When NbSn2Se6 (space group C2/m) is calculated with rev-vdW-DF2, the density of states within about 0.2 eV of the Fermi level is 0.287 states/eV per atom.

When AgAu7CuSn2 (space group Cm) (-2.25% uniaxial strain along [100]) is calculated with vdW-DF3-opt2, the density of states within about 0.4 eV of the Fermi level is 0.317 states/eV per atom.

We ran PBEsol on Rb8AgAuBr6 (space group Immm) and found that its formation energy is -1.36 eV/atom.

We ran PBEsol on Co3FePdNi3 (space group P4mm) and found that its volume is 11.1 Å³/atom.

We ran r2SCAN on tetragonal tungsten bronze K2LaNb5O15 (space group P4/mbm) (biaxially strained by -3.6% in the (001) plane) and found that its hole mass (harmonic mean over directions) is 3.256 m_e, its energy relative to the unstrained cell is 41.49 meV/atom and its mean in-plane stress, positive in tension is -14.25 GPa.

When Ag8In3Sb (space group R3m) is calculated with SG4, the volume is 19.4 Å³/atom.

We ran r2SCAN+D3(BJ) on TlGaSSe (space group P63mc) (ε_[11-20] = +3.6%, uniaxial) and found that its energy relative to the unstrained cell is 6.491 meV/atom and its uniaxial stress, positive in tension is 2.169 GPa.

We ran r2SCAN+D3(BJ) on C4H5NO4S (space group P-1) (+1.5% biaxial strain in the (001) plane) and found that its energy relative to the unstrained cell is 0.307 meV/atom and its mean in-plane stress, positive in tension is 0.301 GPa.

We ran SOGGA on La2Zn5Sn3 (space group P-4m2) (on the lattice of La2Zn5Ga3) and found that its density of states within about 0.2 eV of the Fermi level is 0.328 states/eV per atom.

When 27H-silicon carbide is calculated with GFN1-xTB (tight binding), the calculated band gap is 2.27 eV. In experiments on SiC (4H, P63mc), the band gap is 3.23 eV (indirect).

When D022 NbPd3 (space group I4/mmm) (at 8 GPa) is calculated with TPSS, the volume is 14.8 Å³/atom. Measurements on NbPd3 (I4/mmm) at ambient pressure find a volume of 15.01 Å³/atom (diffraction).

When Ta2ReS6 (space group Cm) is calculated with r2SCAN+D3(BJ), the lattice constant a is 5.619 Å, the lattice constant b is 9.731 Å, the lattice constant c is 6.367 Å, the density is 7.385 g/cm³, the mean distance to the nearest neighbour is 2.407 Å and the β of the conventional cell is 106.9 °.

When Pb2CdSnSe4 (space group R-3m) is calculated with SevenNet-l3i5 (machine-learned potential), the volume is 27.8 Å³/atom.

When ordered Hg0.25Cd0.75S0.875Se0.125 (space group P3m1) (biaxially strained by +2% in the (11-20) plane) is calculated with HSE06, the lattice constant a is 4.242 Å, the lattice constant c is 27.89 Å, the density is 5.381 g/cm³, the mean distance to the nearest neighbour is 2.577 Å, the shortest distance from Cd to its first shell of neighbours is 2.568 Å and the longest distance from Cd to its first shell of neighbours is 2.637 Å.

We ran SOGGA11 on ordered In0.8Ga0.2N (space group I-4) (biaxially strained by +2.4% in the (001) plane) and found that its energy relative to the unstrained cell is 5.915 meV/atom and its mean in-plane stress, positive in tension is 2.601 GPa.

We ran r2SCAN on Zn2Sc3AlO8 (space group R-3m) (keeping the Zn2Ga3AlO8 lattice) and found that its mean distance to the nearest neighbour is 1.924 Å and its mean distance from the Sc site to its 6 nearest neighbours is 2.038 Å.

When NbPdSi (space group Pnma) (+1% uniaxial strain along [100]) is calculated with PBEsol, the density of states within about 0.4 eV of the Fermi level is 0.562 states/eV per atom, the energy relative to the unstrained cell is 0.875 meV/atom and the uniaxial stress, positive in tension is 1.923 GPa.

When In4SnSb2Se (space group Ama2) is calculated with r2SCAN, the energy relative to the I-42m order is 16.41 meV/atom.

When BaCrO4 (barium chromate) (space group I41/a) (ε_[100] = -1.5%, uniaxial) is calculated with PET-MAD-S 1.6 (machine-learned potential), the volume is 15.5 Å³/atom. In the lab, unstrained BaCrO4 (Pnma) shows a volume of 15.38 Å³/atom (diffraction).

When HfTaZr (space group P4/nmm) is calculated with r2SCAN (remark: doubtful), the energy relative to the P3m1 structure is 48.34 meV/atom.

We ran LDA on Ru2VO6 (space group P42/mnm) and found that its density of states within about 0.4 eV of the Fermi level is 0.613 states/eV per atom.

We ran r2SCAN on ordered Zr3Co2Si1.5Ge1.5 (space group Amm2) and found that its formation energy is -0.78 eV/atom.

We ran optB88-vdW on Y3ScGeBiS2 (space group Pm) and found that its density of states within about 0.2 eV of the Fermi level is 0.308 states/eV per atom.

We ran N12-SX on In2Al3P3S3 (space group Pmm2) and found that its calculated band gap is 2.48 eV.